{"formula": "BP", "sg": "P63/mmc", "measured": "BP (F-43m): smallest direct gap 4.25 eV (film, photo- and electroreflectance)", "xc": "GFN1-xTB (tight binding)", "calculated smallest direct gap [eV]": 0.365}
{"formula": "paraelectric LN", "sg": "R-3c", "case": "under 8 GPa", "xc": "GLLB-SC", "remark": "doubtful", "orientationally averaged effective hole mass (harmonic average) [m_e]": 1.017}
{"formula": "Ni₂BaPAs", "sg": "P4mm", "case": "collinear AFM, moments changing sign from one (110) plane to the next", "xc": "TPSS", "remark": "doubtful", "electronic density of states near the Fermi level (within about 0.4 eV) [states/eV per atom]": 0.681}
{"formula": "wurtzite lithium fluoride", "sg": "P6₃mc", "measured": "LiF (NaCl structure, Fm-3m): band gap 13.6 eV", "xc": "GW (G0W0@PBE)", "calculated bandgap [eV]": 12.01}